Calculated properties

formula, symmetry, functional, result, experiment
monoclinic Pb6Te5I2, C2/m, PBEsol, heat of formation -0.41 eV atom⁻¹, -
Ho5O5Br3Cl2, P4/n, r2SCAN, heat of formation -3.34 eV atom⁻¹, -
Sr2CaAs2, Cmc21, r2SCAN, D_calc 3.78 g/cm^3; decomposition energy (negative if stable) 27 meV atom⁻¹; E_coh per atom 3.63 eV atom⁻¹, -
cubic CoBe4Al, F-43m, PBE, D_calc 3.82 g/cm^3; decomposition energy (negative if stable) -125 meV atom⁻¹; E_coh per atom 4.24 eV atom⁻¹, -
monoclinic Al2SiO2N2, P21/m, AFQMC on cohesion (against r2SCAN), cohesive energy correction ΔE_coh from AFQMC 0.01 eV atom⁻¹, -
TiFe, Pm-3m, r2SCAN, heat of formation -0.23 eV atom⁻¹, "formation enthalpy -45 kJ/mol (298 K, solution calorimetry in liquid Al)"
rhombohedral ScBe5C3F, R3m, PBEsol, volume per atom 8.2 Å³ per atom, -
monoclinic W9O25Cl4, P2, r2SCAN, volume per atom 22.0 Å³ per atom, -
KGeCl3, R-3, HSE06, computed E_g^dir 4.61 eV, -
orthorhombic perovskite NaMnF3, -, HSE06, volume per atom 12.8 Å³ per atom, volume 12.76 Å³/atom (diffraction)
tetragonal CsNa2BeCl5, I4/mcm, HSE06, computed electronic band gap 6.01 eV, -
orthorhombic Ni2BeGe2, Pnma, r2SCAN, bulk modulus 155 GPa, -
VOF, Pmn21, a test of r2SCAN+U's magnetic order (no splitting calculated), average altermagnetic spin splitting (HSE06) 0.000 eV, -
rhombohedral Rb2Ge2O3, R-3m, r2SCAN+rVV10, volume per atom 20.0 Å³ per atom, -
rhombohedral Al4C3, -, HSE06, computed E_g^dir 2.89 eV, -
tetragonal LiAgO2, P42/mmc, r2SCAN, volume per atom 11.5 Å³ per atom, -